DFT results

Calculations on AlCu2Fe4Hf4In3Rh2 (space group Fmm2, #42) with PBEsol (remark: not the ground state) yield a density of states within about 0.4 eV of the Fermi level of 0.662 states/eV per atom, a spin polarisation near the Fermi level of -12.58 % and a largest spin moment on one atom of 1.089 μB.

Calculations on SbSeBr (space group P3m1) (P3m1 order with 25% unlike pairs) with r²SCAN+D3(BJ) yield a density of states within about 0.4 eV of the Fermi level of 0.369 states/eV per atom and an energy relative to the P63mc order of 165.4 meV/atom.

With HISS, we obtain for Co11Si5 (space group Pm-3m, #221) a density of states within about 0.4 eV of the Fermi level of 0.239 states/eV per atom, a spin polarisation near the Fermi level of 13.22 % and a largest spin moment on one atom of 1.901 μB.

With r²SCAN+rVV10, we obtain for Co2Ti5 (space group C2/c, #15) (+2% uniaxial strain along [010]) (remark: doubtful: the average over energy may be far from the value at the Fermi level itself, and can even change the other way) a density of states within about 0.4 eV of the Fermi level of 0.902 states/eV per atom.

When Ca2O4Ru (Pbca) is measured, the ordered moment is 1.3 μB (for Ru, by neutron diffraction, on a powder). Calculations on Ca2O4Ru (space group Cmce, #64) (at 8 GPa) with LDA yield a density of states within about 0.4 eV of the Fermi level of 0.484 states/eV per atom, a spin polarisation near the Fermi level of -5.35 % and a largest spin moment on one atom of 0.534 μB.

Calculations on NbTa6W5 (space group Immm, #71) (-1.5% biaxial strain in the (001) plane) with HISS yield a density of states within about 0.4 eV of the Fermi level of 0.702 states/eV per atom and a mean in-plane stress, positive in tension of -4.786 GPa.

Calculations on Ti6Al3C2N (space group P6322) (-1.5% biaxial strain in the (0001) plane) with PBEsol yield a density of states within about 0.4 eV of the Fermi level of 0.421 states/eV per atom, an energy relative to the unstrained cell of 6.543 meV/atom and a mean in-plane stress, positive in tension of -4.932 GPa.

With r²SCAN, we obtain for C14 Co2Ta (-1% biaxial strain in the (0001) plane) a density of states within about 0.4 eV of the Fermi level of 1.315 states/eV per atom, an energy relative to the unstrained cell of 4.172 meV/atom and a mean in-plane stress, positive in tension of -5.497 GPa.